DFT results

| Formula | Symmetry | System | Method | Remark | Result | experiment |
|---|---|---|---|---|---|---|
| cubic bismuth germanate | #220 | In substituting for Ge (In(Ge)), 1 in 6 | hybrid DFT (HSE06) | - | computed largest eigenvalue gap in the neighborhood of the Fermi level 4.327 eV; computed energy gap between occupied and unoccupied states 0.000 eV; total magnetic moment per cell 1 Bohr magnetons; maximum local spin moment 0.071 Bohr magnetons | undoped Bi4Ge3O12 (eulytite, I-43d): band gap = 4.1 eV (298 K, approximate value) |
| trigonal Ba5Nb4O15 | #164 | Re substituting for Nb (Re(Nb)) (6-fold site), 1 in 4 | hybrid DFT (HSE06) | - | computed largest eigenvalue gap in the neighborhood of the Fermi level 1.721 eV; computed energy gap between occupied and unoccupied states 0.000 eV; total magnetic moment per cell 2 Bohr magnetons; maximum local spin moment 1.591 Bohr magnetons | undoped Ba5Nb4O15 (P-3m1): band gap = 3.59 eV (powder, UV-vis diffuse reflectance) |
| RbTlIn2I4 | P2/m | Cd substituting for Tl, 1 in 4 | hybrid DFT (HSE06) | - | computed largest eigenvalue gap in the neighborhood of the Fermi level 1.472 eV; computed energy gap between occupied and unoccupied states 0.000 eV | - |
| orthorhombic Cu2HgSnSe4 | #31 | Ga substituting for Sn (Ga(Sn)), 1 in 4 | hybrid DFT (HSE06) | - | computed largest eigenvalue gap in the neighborhood of the Fermi level 0.379 eV; computed energy gap between occupied and unoccupied states 0.000 eV | undoped Cu2HgSnSe4 (tetragonal, I-42m): band gap = 0.17 eV |
| 2H-barium nickelate | - | - | PBEsol+U | - | computed largest eigenvalue gap in the neighborhood of the Fermi level 1.456 eV; computed energy gap between occupied and unoccupied states 1.456 eV | - |
| CsRb3K2Bi2 | P3m1 | - | evGW0@r2SCAN | - | computed largest eigenvalue gap in the neighborhood of the Fermi level 0.338 eV; computed energy gap between occupied and unoccupied states 0.338 eV | - |
| chalcopyrite zinc tin arsenide | - | W substituting for Zn (W(Zn)), 10% W | DFT (r2SCAN) | - | computed largest eigenvalue gap in the neighborhood of the Fermi level 0.331 eV; computed energy gap between occupied and unoccupied states 0.000 eV | undoped ZnSnAs2 (I-42d): band gap = 0.7 eV (polycrystal, thermal gap from Arrhenius slope of high-temperature conductivity) |
| hexagonal-diamond germanium | #194 | substitutional Ru dopant (Ru(Ge)), 1 in 48 | hybrid DFT (HSE06) | - | computed largest eigenvalue gap in the neighborhood of the Fermi level 0.951 eV; computed energy gap between occupied and unoccupied states 0.951 eV | - |
| SrSc2TiO6 | Pmn21 | - | hybrid DFT (HSE06) | - | computed largest eigenvalue gap in the neighborhood of the Fermi level 4.933 eV; computed energy gap between occupied and unoccupied states 4.933 eV | - |
| orthorhombic Ga2Al4AsSb5 | #25 | - | DFT-PBEsol | - | computed largest eigenvalue gap in the neighborhood of the Fermi level 0.543 eV; computed energy gap between occupied and unoccupied states 0.543 eV | - |
| rhombohedral Mg2Cd4HgSe7 | #160 | As substituting for Se (As(Se)) (site 3 of 7), 1 in 28 | r2SCAN+D4 | doubtful: the moment doesn't fit the electron count, so bands are partly filled on this k-mesh | computed largest eigenvalue gap in the neighborhood of the Fermi level 0.510 eV; computed energy gap between occupied and unoccupied states 0.000 eV | - |
| rhombohedral Rb2FeSe2O6 | #166 | neutral vacancy on the Se sublattice (V(Se)), 44-atom cell | hybrid DFT (HSE06) | doubtful | computed largest eigenvalue gap in the neighborhood of the Fermi level 1.211 eV | - |
| SnGe4SiN8 | F-43m | neutral O interstitial, 28-atom cell | HISS+SOC | - | computed largest eigenvalue gap in the neighborhood of the Fermi level 3.188 eV; computed energy gap between occupied and unoccupied states 3.188 eV | - |
| trigonal CdZn7S6Se2 | #156 | neutral Li interstitial defect (Li(i)), 48-atom cell | DFT (LDA) | - | computed largest eigenvalue gap in the neighborhood of the Fermi level 1.206 eV; computed energy gap between occupied and unoccupied states 0.000 eV | - |
| Sr-åkermanite (strontium magnesium disilicate) | #113 | Rb substituting for Sr (Rb(Sr)), 1 in 8 | DD-r2SCANH | - | computed largest eigenvalue gap in the neighborhood of the Fermi level 6.314 eV; computed energy gap between occupied and unoccupied states 1.774 eV; total magnetic moment per cell 1 Bohr magnetons; maximum local spin moment 0.376 Bohr magnetons | undoped Sr2MgSi2O7 (P-421m): optical gap = 7.29 eV (powder, 10 K, host exciton peak in synchrotron VUV excitation spectrum) |
| tetragonal Li2MgGeS4 | #82 | neutral S antisite on the Ge site (S(Ge)), 32-atom cell | PBE0-1/3 | - | computed largest eigenvalue gap in the neighborhood of the Fermi level 2.485 eV; computed energy gap between occupied and unoccupied states 2.485 eV | - |
| Ti3Si5C8 | Pm | P substituting for C (site 3 of 8), 1 in 16 | DFT (r2SCAN) | - | computed largest eigenvalue gap in the neighborhood of the Fermi level 0.604 eV; computed energy gap between occupied and unoccupied states 0.000 eV | - |
| monoclinic silica | #14 | Ge substituting for Si (Ge(Si)) (site 3 of 4), 1 in 16 | DFT (r2SCAN) | - | computed largest eigenvalue gap in the neighborhood of the Fermi level 6.140 eV; computed energy gap between occupied and unoccupied states 6.140 eV | undoped SiO2 (quartz, P3121): band gap = 9.0 eV (approximate) |
| LiNbO3-type magnesium titanate | #161 | W substituting for Ti (W(Ti)), 1 in 8 | DD-r2SCANH | - | computed largest eigenvalue gap in the neighborhood of the Fermi level 3.483 eV; total magnetic moment per cell 2 Bohr magnetons; maximum local spin moment 1.429 Bohr magnetons | undoped MgTiO3 (geikielite, R-3): band gap = 3.7 eV |
| Zn6S5Se | C2 | neutral Se-on-S antisite (site 1 of 3), 36-atom cell | DD-r2SCANH | - | computed largest eigenvalue gap in the neighborhood of the Fermi level 3.547 eV; computed energy gap between occupied and unoccupied states 3.547 eV | - |
| rhombohedral Sc2GeSe4 | #160 | Br substituting for Se (Br(Se)) (site 1 of 4), 1 in 16 | hybrid DFT (HSE06) | - | computed largest eigenvalue gap in the neighborhood of the Fermi level 0.650 eV; computed energy gap between occupied and unoccupied states 0.000 eV | - |
| nickel orthosilicate spinel | - | Te substituting for Ni (Te(Ni)), 1 in 8 | RS-DDH | - | computed largest eigenvalue gap in the neighborhood of the Fermi level 1.833 eV; computed energy gap between occupied and unoccupied states 1.833 eV; total magnetic moment per cell 14 Bohr magnetons; maximum local spin moment 1.710 Bohr magnetons | - |
| triclinic K2PbSSe | #2 | neutral vacancy on the Se sublattice (V(Se)), 30-atom cell | DFT (r2SCAN) | - | computed largest eigenvalue gap in the neighborhood of the Fermi level 1.092 eV; computed energy gap between occupied and unoccupied states 0.510 eV | - |
| rhombohedral K2MgC2O6 | #166 | - | PBEsol0 | - | computed largest eigenvalue gap in the neighborhood of the Fermi level 6.895 eV; computed energy gap between occupied and unoccupied states 6.895 eV | - |
| rhombohedral RaMoF6 | #166 | O substituting for F (O(F)), 1 in 18 | hybrid DFT (HSE06) | doubtful: the cells may differ in a second way, such as a distortion that only some of them made, so their differences needn't come from the stated change | computed largest eigenvalue gap in the neighborhood of the Fermi level 3.320 eV; computed energy gap between occupied and unoccupied states 2.263 eV | - |
| rhombohedral MgSc2GeO6 | #146 | Sb substituting for Ge (Sb(Ge)), 14.3% Sb | DFT (r2SCAN) | - | computed largest eigenvalue gap in the neighborhood of the Fermi level 3.082 eV; computed energy gap between occupied and unoccupied states 0.692 eV | - |
| trigonal CsPdO6I | #149 | neutral vacancy on the O sublattice (V(O)), 27-atom cell | r2SCAN+rVV10 | - | computed largest eigenvalue gap in the neighborhood of the Fermi level 0.851 eV; computed energy gap between occupied and unoccupied states 0.851 eV | - |
| RbKAuP | Ama2 | - | hybrid DFT (HSE06) | - | computed largest eigenvalue gap in the neighborhood of the Fermi level 1.518 eV; computed energy gap between occupied and unoccupied states 1.518 eV | - |
| rhombohedral RbBrF2 | #166 | Cs substituting for Rb (Cs(Rb)), 25% Cs | hybrid DFT (HSE06) | - | computed largest eigenvalue gap in the neighborhood of the Fermi level 4.699 eV; computed energy gap between occupied and unoccupied states 4.699 eV | - |
| R-niobium pentoxide | - | As substituting for O (As(O)) (next to 2 Nb), 1 in 30 | hybrid DFT (HSE06) | - | computed largest eigenvalue gap in the neighborhood of the Fermi level 1.632 eV; computed energy gap between occupied and unoccupied states 0.000 eV | Nb2O5 (phase not stated): band gap = 3.4 eV (n-type) |
| monoclinic CsAuTe2Se | #15 | - | DFT-PBEsol | - | computed largest eigenvalue gap in the neighborhood of the Fermi level 0.367 eV; computed energy gap between occupied and unoccupied states 0.367 eV | - |
| trigonal Sn3GeSi8 | #156 | - | hybrid DFT (HSE06) | - | computed largest eigenvalue gap in the neighborhood of the Fermi level 0.526 eV; computed energy gap between occupied and unoccupied states 0.526 eV | - |